Computed values

Experiment gives CrSi (P213) a volume of 12.33 Å³/atom (diffraction). revPBE+D3 gives B20 CrSi a mean atomic volume of 11.5 Å³ per atom.

Experimentally, MgO2H2 (P-3m1) has a volume of 8.20 Å³/atom (diffraction). HSE gives brucite MgO2H2 (P-3m1) a mean atomic volume of 8.3 Å³ per atom.

Experiment gives BaClF (P4/nmm) a volume of 23.56 Å³/atom (diffraction). r2SCAN+D4 predicts that matlockite-type BaClF (P4/nmm) has a mean atomic volume of 23.2 Å³ per atom.

r²SCAN predicts that cubic Bi2Rb (Fd-3m) has a mean atomic volume of 36.9 Å³ per atom.

In the lab, Ba (Im-3m) shows a volume of 63.44 Å³/atom (300 K, diffraction). B3LYP gives Ba-I a mean atomic volume of 68.5 Å³ per atom.

In the lab, InTlSe2 (I4/mcm) shows a volume of 27.90 Å³/atom (diffraction). revPBE predicts that TlSe-type InTlSe2 has a mean atomic volume of 31.7 Å³ per atom.

When Zr2Ga (I4/mcm) is measured, the volume is 20.39 Å³/atom (diffraction). r2SCANh gives Zr2Ga (I4/mcm) a mean atomic volume of 20.3 Å³ per atom.

r2SCANh predicts that trigonal MgBr2 (P-3m1) has a mean atomic volume of 27.9 Å³ per atom.